DFT results

With SCAN, we obtain for BeCuAuSiSe4 (I-4) a cell volume per atom of 20.8 Å^3/atom.
With r2SCAN+rVV10, we obtain for TiZrGe (P4/nmm) a cell volume per atom of 18.4 Å^3/atom.
With vdW-DF, we obtain for 4H-zinc(II) sulfide (under uniaxial strain of +0.5% in the [0001] direction) a cell volume per atom of 21.1 Å^3/atom. In experiments on unstrained ZnS (4-layer polytype, P63mc), the volume is 19.81 Å³/atom (diffraction).
With PET-OMAD-S (machine-learned potential), we obtain for Cs2H2S (I4/mmm) a cell volume per atom of 25.5 Å^3/atom.
With r2SCAN, we obtain for Ba3Ca3Bi2SbH3 (R32) (at p = 4 GPa) a cell volume per atom of 26.4 Å^3/atom.
With bond-order (force field), we obtain for zinc-blende CdTe (F-43m) a cell volume per atom of 34.1 Å^3/atom. Experimentally, CdTe (F-43m) has a volume of 34.01 Å³/atom (diffraction).
Calculations on Li3BiS4 (I-42m) with PET-OMAD-S (machine-learned potential) yield a cell volume per atom of 22.0 Å^3/atom.
Calculations on SrLaSi4 (I-4m2) with PBEsol yield a cell volume per atom of 21.6 Å^3/atom.
With LDA, we obtain for ZnFeSe2 (P-4m2) (remark: not the ground state) a cell volume per atom of 18.9 Å^3/atom.
With PBEsol, we obtain for MgZnZr2Rh2 (Imma) a cell volume per atom of 16.7 Å^3/atom.
Calculations on CdPd2Cu (Fm-3m) with r2SCAN+rVV10 yield a cell volume per atom of 14.9 Å^3/atom.
With GFN1-xTB (tight binding), we obtain for ordered Sn0.6Si0.4 (I41/amd) a cell volume per atom of 28.3 Å^3/atom.
Calculations on Ta3NbN4O4 (P1) with HSE06 yield a cell volume per atom of 10.6 Å^3/atom.
Calculations on MgGa2PbN4 (I-42m) with PET-OMAD-S (machine-learned potential) yield a cell volume per atom of 13.1 Å^3/atom.
Calculations on Fr2Na3I5 (C2/m) with PBEsol yield a cell volume per atom of 43.0 Å^3/atom.
With PBEsol, we obtain for PbSnSSe (R3m) (+0.8% biaxial strain in the (0001) plane) a cell volume per atom of 26.2 Å^3/atom.
With PBEsol, we obtain for Ta4CuGa (I422) a cell volume per atom of 16.1 Å^3/atom.
With HSE12s, we obtain for ZrIrAgAl (F-43m) a cell volume per atom of 16.7 Å^3/atom.
With PBEsol, we obtain for half-Heusler TiIrSb (under uniaxial strain of -2.4% in the [110] direction) a cell volume per atom of 18.8 Å^3/atom.
With SevenNet-l3i5 (machine-learned potential), we obtain for ZnCoP2O7 (P1) a cell volume per atom of 11.7 Å^3/atom. In experiments on ZnCoP2O7 (P21/c), the volume is 10.92 Å³/atom (294 K, diffraction).
Calculations on Ga6AlAs7 (I-4m2) with r2SCAN yield a cell volume per atom of 22.8 Å^3/atom.
Calculations on Cr3Co6InGa2 (Immm) with r2SCAN yield a cell volume per atom of 12.0 Å^3/atom.
With SG4, we obtain for Pb2SnS3 (Immm) (biaxially strained by +1.5% in the (010) plane) a cell volume per atom of 25.5 Å^3/atom.
With r2SCAN+D3(BJ), we obtain for Bi4Sb2S3 (P-3m1) a cell volume per atom of 28.4 Å^3/atom.
With r2SCAN, we obtain for MgGa2Te4 (P-42m) a cell volume per atom of 32.5 Å^3/atom.
Calculations on Cs2HgPbSe4 (I-4) with HSE06 yield a cell volume per atom of 38.1 Å^3/atom.
With r2SCAN, we obtain for Si3GeS4Se4 (P1) a cell volume per atom of 24.9 Å^3/atom.
Calculations on SrLaAu2P2 (P-3m1) with PET-OMAD-S (machine-learned potential) yield a cell volume per atom of 22.2 Å^3/atom.
With HSE06, we obtain for Mo3Rh2Co (P-6m2) (remark: doubtful) a cell volume per atom of 14.2 Å^3/atom.
With PBEsol, we obtain for Zn3CdIn2P2N8 (P1) a cell volume per atom of 11.9 Å^3/atom.
With PBEsol, we obtain for Mg3SnTe4 (P4/mmm) a cell volume per atom of 27.3 Å^3/atom.
With HSE06, we obtain for Ruddlesden–Popper cesium tetrachlorocadmate a cell volume per atom of 34.6 Å^3/atom. When it is measured, the volume is 33.36 Å³/atom (diffraction).